Simulation summary

## Pu2C3-type Y2C3(110) surface
r²SCAN results
surface energy: 1.10 J/m²

## Zr2Sn (space group P-62m)
r²SCAN results
calculated band gap: 0.00 eV

## cesium thorium titanium selenide Cs24Th11TiSe36 (space group Cm, no. 8)
HSEsol results
volume: 36.4 Å³ per atom

## Lu2Co3Ga (space group R-3m)
r²SCAN results
energy of formation: -0.33 eV per atom

## CsKAgPO4 (space group Pnma, no. 62)
r²SCAN results
density: 4.32 g/cm³
energy above competing phases: 2 meV/atom
cohesive energy: 4.39 eV/atom

## BaSrPb2O6 (space group Pmn21)
r²SCAN results
bulk modulus: 119 GPa

## lithium hafnium nitride Li2HfN2 (space group P-3m1, no. 164)
r²SCAN results
shear modulus: 129 GPa
Young's modulus: 299 GPa

## manganese rhenium nitride Mn31ReN32 (space group Pm-3m, no. 221), (110)-oriented surface
r²SCAN results
surface energy: 1.57 J/m²

## MnBe2P2 (space group P-4m2)
r²SCAN results
shear modulus: 43 GPa
Young's modulus: 108 GPa

## Ca8Au3Si12 (space group Amm2), neutral Ca vacancy, Ca-rich
r²SCAN results
defect formation energy: 3.55 eV

## cesium manganese nickel arsenide CsMn6Ni4As2 (space group I4/mmm, no. 139)
r²SCAN results
energy of formation: -0.35 eV per atom

## MnAl7Nb7WO32 (space group Pm, no. 6)
r²SCAN results
largest atomic moment: 3.92 μB
magnetisation: 0.00 T
lead of parallel spins over the best other order: -1 meV per magnetic atom

## Ba24Zr3RuO31S (space group Cm, no. 8)
r²SCAN results
volume: 21.2 Å³ per atom

## intermetallic Pd6AuHg (space group C2/m, no. 12)
r²SCAN results
volume: 15.8 Å³ per atom

## LiCoNi (space group P-3m1)
r²SCAN results
bulk modulus: 94 GPa

## Au8GeAs15 (space group P1, no. 1)
r²SCAN results
energy of formation: -0.01 eV per atom

## nickel rhodium oxide NiRh3O8 (space group Pmmm, no. 47)
r²SCAN results
largest atomic moment: 0.85 μB
magnetisation: 0.02 T
size of the spin polarisation at Fermi level: 8 %
lead of parallel spins over the best other order: -10.4 meV per magnetic atom

## aluminum tungsten nitride Al2W3N6 (space group P6_3/mcm, no. 193), (0001)-oriented surface
r²SCAN results
surface energy: 2.44 J/m²

## calcium scandium oxide Ca3Sc4O9 (space group C2/m, no. 12)
r²SCAN results
bulk modulus: 153 GPa

## NaHf2TaN4 (space group P63/mmc)
r²SCAN results
shear modulus: 118 GPa
Young's modulus: 292 GPa

## iron germanide FeGe (space group Immm, no. 71)
r²SCAN results
largest atomic moment: 2.40 μB
magnetisation: 0.00 T
size of the spin polarisation at Fermi level: 0.00 %
lead of parallel spins over the best other order: -34.9 meV per magnetic atom
experimental value: FeGe (B20, P213): saturation moment per atom = 0.5 μB (bulk, field-saturated helimagnet); FeGe (B35-type hexagonal kagome (CoSn type), P6/mmm): ordered moment = 1.5 μB (single crystal, for Fe, neutron scattering)

## Zn8Al7SbAs8S8 (space group R3m, no. 160)
r²SCAN results
energy of formation: -0.70 eV per atom

## Cu16ZnGa15Se16S15I (space group P1, no. 1)
r²SCAN, from the elastic constants results
longitudinal sound speed of a polycrystal: 4.85 km/s
shear sound speed of a polycrystal: 2.58 km/s
Debye temperature from the elastic constants: 311 K

## tungsten carbide W26C27 (space group Amm2, no. 38), (013)-oriented surface
r²SCAN results
surface energy: 3.58 J/m²